Computed values

Q: What does r2SCAN meta-GGA give for orthorhombic BCuF6Li (Ama2)?
A: The volume is 15.0 Å³/atom.

Task: estimate the r²SCAN+rVV10 result for orthorhombic CuLiTe2 (Cmc2_1) (nonmagnetic calculation).
Answer: volume 24.2 Å³/atom

Task: estimate the r²SCAN+D3 result for α-titanium nitride bromide (Pmmn).
Answer: volume 18.2 Å³/atom
In experiments on it, the volume is 18.26 Å³/atom (diffraction).

Q: What does r2SCAN meta-GGA give for trigonal LuS2Tl (P-3m1)?
A: The volume is 25.4 Å³/atom.

Q: What does r2SCAN meta-GGA give for Hf3ZrN4 (P-6m2)?
A: The volume is 11.8 Å³/atom.

Task: estimate the r²SCAN+rVV10 result for orthorhombic Bi3Ca2Cs3Mg (Pmmn).
Answer: volume 42.0 Å³/atom

Task: estimate the DFT (PBE) result for orthorhombic CsCuHfSe3 (Cmcm).
Answer: volume 27.3 Å³/atom

Task: estimate the DFT (PBE) result for CoHfTiO5 (Cmc21).
Answer: volume 12.6 Å³/atom

Q: What does r2SCAN meta-GGA give for LiZr5Ga3 (R-3c)?
A: The volume is 19.4 Å³/atom.

Q: What does r²SCAN+U give for rhombohedral lead manganite (R-3m)?
A: The volume is 13.4 Å³/atom.

Q: What does r²SCAN+rVV10 give for monoclinic La4O4Se3 (Cm) (nonmagnetic calculation)?
A: The volume is 21.0 Å³/atom.
As measured, La4O4Se3 (Amm2) has a volume of 21.02 Å³/atom (298 K, diffraction).

Q: What does DFT (PBE) give for trigonal N9Si4W3 (P3m1)?
A: The volume is 11.5 Å³/atom.